Calculations on the (110) surface plane of Na2 S1 (Fm3̄m) (15.8 Å thick film) with PBE+D3(BJ) yield an electron affinity (EA) of 2.25 eV. With PBE0@PBE, we obtain for the (001) surface plane of Al1 Li1 O2 (P4₁2₁2) (11.0 Å thick film) an electron affinity (EA) of 1.73 eV. Calculations on ordered In₀.₂Ga₀.₈Sb (Cm) with LDA yield a V/N of 29.0 Å^3/atom. With LDA, we obtain for the neutral Al vacancy (V(Al)) in Al1 In1 P1 Sb1 (Pmm2) (32-atom host supercell) (remark: doubtful: the moment doesn't fit the electron count, so bands are partly filled on this k-mesh) a net magnetic moment of the simulation cell (spin only) of 0.760 Bohr magnetons and a maximum spin magnetic moment on a single atom of 0.137 Bohr magnetons. With GGA-PBEsol, we obtain for thortveitite (Sc2Si2O7) (C2/m) a V/N of 11.5 Å^3/atom. In experiments on it, the volume is 11.47 Å³/atom (diffraction). With PET-OMat-S (machine-learned potential), we obtain for the (001) surface plane of rocksalt HfN (9.1 Å thick film) a surface energy per unit area of 1.10 J/m^2. With GGA-PBE, we obtain for La1 N1 O4 (I4₁/amd) an elastic stiffness constant C11 of 138.3 GPa, an elastic stiffness constant C12 of 22.48 GPa, an elastic stiffness constant C13 of 83.43 GPa, an elastic stiffness constant C33 of 329.1 GPa and an elastic stiffness constant C44 of 36.34 GPa. With MACE-MPA-0 (machine-learned potential), we obtain for a N-on-O substitution (N(O)) (site 8 of 8) in ordered Hf₀.₇₅Zr₀.₂₅O₂ (P1) (1 out of 16) a ΔE_sub of 5.06 eV. Calculations on tetragonal KSbF₆ (P4₂/mcm) with GGA-PBEsol (remark: doubtful) yield a lattice parameter c of 9.826 Å. Experimentally, it has a = 5.16, c = 10.07 Å (single crystal, single-crystal X-ray diffraction). Calculations on the (11-20) surface of TaNbP2 (P-6m2) (9.9 Å film) with GGA-PBEsol yield a mean nearest-neighbor separation of 2.480 Å, a slab thickness between the outermost nuclei of 8.264 Å and a minimum atomic pair distance r_min of 2.439 Å. With GGA-PBEsol, we obtain for the (112̄0) surface plane of ordered Mg₀.₅Zn₀.₅O (P6̄m2) (7.0 Å thick film) an electron affinity (EA) of 3.52 eV. With rSCAN, we obtain for the (111) surface of PbF2 (Fm-3m) (3.5 Å film) (remark: doubtful: it includes the strain energy of another functional's geometry) a surface energy per unit area of 0.41 J/m^2. With GGA-PBE, we obtain for Ta substituting for Sn in SnSiGe2 (P3m1) (1 in 9) a ΔE_sub of 2.19 eV. Calculations on SnGe7 (Cm) with GGA-PBEsol yield a unit-cell edge length a of 15.16 Å, a unit-cell parameter b of 4.093 Å and a lattice parameter c of 7.096 Å. With rev-vdW-DF2, we obtain for a Sn-on-Bi substitution (Sn(Bi)) in Ag1 Bi1 Cl2 S1 (Cmcm) (1 out of 6) a calculated largest E_g near the Fermi energy of 1.087 eV and a calculated energy separation between the highest filled and lowest empty states of 0.000 eV. Calculations on the (110) surface plane of rocksalt RbH (Fm3̄m) (6.3 Å thick film) with PBE+D3(BJ) yield an ionization potential (IP) of 3.08 eV. Calculations on the (110) surface plane of In4 Se3 (Pnnm) (9.3 Å thick film) with TPSS yield an ionization potential (IP) of 4.55 eV. With GGA-PBE, we obtain for Ba4 Bi3 Sb1 Zn2 (Cm) a ρ_calc of 6.194 g/cm3, a mean nearest-neighbor separation of 3.080 Å, a unit-cell edge length a of 16.22 Å, a unit-cell parameter b of 7.172 Å, a lattice parameter c of 7.371 Å and a lattice parameter β (conventional cell) of 116.7 deg. With GGA-PBE, we obtain for the (110) surface plane of ordered WGe₀.₅Si₁.₅ (P4mm) (4.6 Å thick film) a mean nearest-neighbor separation of 2.560 Å, a slab thickness between the outermost nuclei of 3.300 Å and a minimum atomic pair distance r_min of 2.522 Å. Calculations on S2 Se2 Tl3 V1 (Fmm2) with TPSS yield a calculated E_g of 1.32 eV. With GGA-PBE, we obtain for Al2 C1 Mo4 N1 (P3̄m1) a ΔH_f of -0.19 eV per atom. With LDA, we obtain for the (100) surface plane of ordered Ge₀.₅Si₀.₅O₂ (Pmn2₁) (8.3 Å thick film) a calculated minimum direct band gap of 1.037 eV. Calculations on a Cd-on-In substitution (Cd(In)) in Al2 As1 In1 P2 (P3m1) (x_Cd = 25%) with HSE06 yield a calculated energy separation between the highest filled and lowest empty states of 0.000 eV. Calculations on Ge1 O3 Zn1 (R32) with PBE+D3 (remark: doubtful: it includes the strain energy of another functional's geometry) yield a ΔH_f of -1.52 eV per atom. With r²SCAN, we obtain for a Sr-on-K substitution (Sr(K)) in ordered K₀.₄Na₀.₆Br (I4/mmm) (1 out of 10) a ΔE_sub of 0.99 eV. With r²SCAN, we obtain for MnP-type PtGe (Pnma) a density of states within about 0.4 eV of the Fermi energy of 0.246 states/eV per atom. With r²SCAN, we obtain for a Sn-on-Sb substitution (Sn(Sb)) (site 2 of 4) in ordered Ga₀.₇₅Al₀.₂₅Sb (P3m1) (x_Sn = 6.25%) a unit-cell edge length a of 4.327 Å, a lattice parameter c of 14.31 Å, a ⟨d⟩ from the doped site to its 4 NNs of 2.620 Å and a relative change in mean atomic volume of -0.077 %. With GGA-PBEsol, we obtain for the (11-20) surface of CdZn4Se3Te2 (R3m) (6.2 Å film) an electron affinity (EA) of 3.74 eV. Calculations on the (100) surface plane of B1 Ni2 (I4/mcm) (5.0 Å thick film) with LDA yield a density of states within about 0.2 eV of the Fermi energy of 0.630 states/eV per atom. With PET-MAD-S 1.6 (machine-learned potential), we obtain for the (10-10) surface of KAlMo2O8 (P-3m1) (4.9 Å film) a surface energy per unit area of 2.25 J/m^2. Calculations on Ti2Cl3I3 (Pm) with r²SCAN (remark: doubtful: it includes the strain energy of another functional's geometry) yield a ΔH_f of -1.49 eV per atom. With r²SCAN, we obtain for the (010) surface plane of Mo2 Nb1 (Fmmm) (6.8 Å thick film) a density of states within about 0.2 eV of the Fermi energy of 0.963 states/eV per atom.